Simulation summary

Calculations on scheelite-type HfSiO$_4$ (space group I4$_1$/a) with HSE06@PBE yield a calculated minimum direct band gap of 7.029 eV.

With DFT (PBEsol), we obtain for the (11-20) surface of In5As3Sb2 (space group R3m) (8.9 Å film) a calculated minimum direct band gap of 0.736 eV. Measurements on InAs0.6Sb0.4 (random alloy without CuPt ordering, F-43m) find a band gap of 0.12 eV (film, 13 K, photoluminescence).

With DFT (PBEsol), we obtain for a (1 0 0)-oriented surface of tantalum arsenide (TaAs) (space group I4$_1$md) (3.4 Å slab) (remark: doubtful: the gap is so narrow that the bands may be crossed or inverted) a calculated minimum direct band gap of 0.140 eV.

Calculations on a sheet of HfSSe (space group P21/m) (3 layers) with r2SCAN+D3(BJ) yield a calculated minimum direct band gap of 1.148 eV.

With r2SCAN+D3(BJ)-ATM, we obtain for a (1 0 0)-oriented surface of gallium aluminum arsenide (Ga$_2$AlAs$_3$) (space group Imm2) (4.0 Å slab) a calculated minimum direct band gap of 2.193 eV.

Calculations on ilmenite-type NbLiO$_3$ with HSE06@PBE yield a calculated minimum direct band gap of 5.935 eV. Experiment gives NbLiO3 (R3c) a smallest direct gap of 4.3 eV (single crystal, 298 K, direct transition).

With r2SCAN+D3(BJ), we obtain for tin oxide (SnO$_2$) (space group P$\bar{3}$m1) a calculated minimum direct band gap of 2.320 eV. When SnO2 (P42/mnm) is measured, the band gap is 3.6 eV (0 K).

With DFT (PBE), we obtain for ZrHfP$_2$Cl$_2$ (space group Pm) a calculated minimum direct band gap of 1.854 eV.

Calculations on a (1 0 0)-oriented surface of barium tantalum oxide (BaTa$_2$O$_6$) (space group Pbam) (9.1 Å slab) with DFT (LDA) yield a calculated minimum direct band gap of 3.363 eV. In experiments on bulk BaTa2O6 (tetragonal, P4/mbm), the band gap is 3.8 eV.

Calculations on the (010) surface of K2Au2GeSe4 (space group Fddd) (7.0 Å film) with DFT (PBE) yield a calculated minimum direct band gap of 1.832 eV.

Calculations on a (001)-oriented film of zirconium oxide (ZrO$_2$) (about 8 Å thick, with sulfur in place of the outermost oxygen) with PBE+SOC yield a calculated minimum direct band gap of 1.601 eV.

With hybrid DFT (HSE06), we obtain for TiSiC2 (space group R3m) a calculated minimum direct band gap of 2.220 eV.

Calculations on B1 NaCl (1 1 0) (11.9 Å slab) with hybrid DFT (HSE06) yield a calculated minimum direct band gap of 5.590 eV. As measured, bulk NaCl (Fm-3m) has a band gap of 8.9 eV.

With HSEsol, we obtain for the (010) surface of BiSb (space group P21/m) (6.7 Å film) a calculated minimum direct band gap of 0.853 eV.

Calculations on hexagonal diamond Si (0001) (space group P6$_3$/mmc) (9.5 Å slab, dangling bonds saturated with H) with DFT (PBEsol) yield a calculated minimum direct band gap of 1.385 eV. Experiment gives bulk Si (phase not stated) a smallest direct gap of 3.4 eV (4.2 K, at Γ point).

With optB86b-vdW, we obtain for a 2D slab of β-InSe (2 layers thick) a calculated minimum direct band gap of 1.124 eV. In experiments on InSe (P63/mmc), the band gap is 1.34 eV (as the energy of the lowest free exciton, at 17 K, by optical absorption, on a single crystal).

With HSE06@PBE, we obtain for SnSiO$_4$ (space group I4$_1$/amd) a calculated minimum direct band gap of 3.721 eV.

With DFT (LDA), we obtain for 3C-SiC a calculated minimum direct band gap of 4.493 eV. Measurements on it find a smallest direct gap of 6.0 eV (cubic, 300 K).

Calculations on a 2D slab of yttrium chloride (YCl$_3$) (space group C2/m) (2 layers thick) with HSE06@PBE yield a calculated minimum direct band gap of 6.435 eV.

With HSE06@PBE, we obtain for TaBaSbO$_6$ (11$\bar{2}$0) (space group P312) (8.1 Å slab) a calculated minimum direct band gap of 4.178 eV.

With HSE06@PBE, we obtain for 4H-ZnSe (10$\bar{1}$0) (10.4 Å slab) a calculated minimum direct band gap of 2.426 eV. Measurements on bulk ZnSe (F-43m) find a band gap of 2.67 eV (300 K, direct).

With rev-vdW-DF2, we obtain for a 2D slab of tetragonal SnO (2 layers thick) a calculated minimum direct band gap of 2.188 eV. In the lab, bulk SnO (P4/nmm) shows a smallest direct gap of 2.5 eV.

With DFT (PBEsol), we obtain for MgCdZn2O4 (space group Amm2) a calculated minimum direct band gap of 0.657 eV.

With HSEsol, we obtain for diamond-cubic Ge (remark: doubtful: the result may owe much to the strain of another method's geometry) a calculated minimum direct band gap of 0.231 eV.